Calculated properties

[PET-OMat-S (machine-learned potential)] MgNi2As2 (Fmmm): average volume per atom = 16 Å3/atom
[PBEsol] CsNaSn2O3 (C2): reciprocal of the direction-averaged inverse hole effective mass = 0.660 mₑ, polycrystalline shear modulus in the Voigt-Reuss-Hill approximation = 6.69 GPa, Young's modulus (Voigt–Reuss–Hill average) = 17.66 GPa, Hill-averaged Poisson ratio = 0.319, longitudinal sound velocity vl (polycrystalline) = 2.396 km/s
[PBEsol] Mg2HgZn3S6 (P3m1): Debye temperature (elastic) = 284.1 K
[LDA] AuMgCuZn (F-43m): average volume per atom = 14 Å3/atom
[LDA] cubic BAs, -1% (110) biaxial strain: average volume per atom = 13 Å3/atom [observed: unstrained BAs (F-43m): volume = 13.63 Å³/atom (diffraction)]
[HSE06] BaPt2Zn2 (I4/mmm): average volume per atom = 21 Å3/atom
[r2SCAN] RbK2LaBr6 (R3) (remark: doubtful): reciprocal of the direction-averaged inverse hole effective mass = 8.179 mₑ
[optB86b-vdW] VMnAl2 (F-43m), -3% axial strain along [110] at fixed cross-section: E(ε) − E(0) = 10.59 meV/atom, σ_uniaxial (tensile > 0) = -9.187 GPa
[vdW-DF2] BaCu2Al (R-3m): electronic DOS in a window of about ±0.2 eV centered on the Fermi energy = 0.577 states/eV per atom, mean magnitude of the group velocity on the Fermi surface = 5.475 10⁵ m/s
[PBEsol] CsRbLi2S2 (P4mm): average volume per atom = 24 Å3/atom
[N12] BaCaBeSb2 (Cmc21), at 2 GPa: lowest optical-branch frequency at the BZ center (negative for an imaginary mode) = 51.39 cm^-1
[PBEsol] Mg3BN3 (P4/mmm): compression modulus = 121 GPa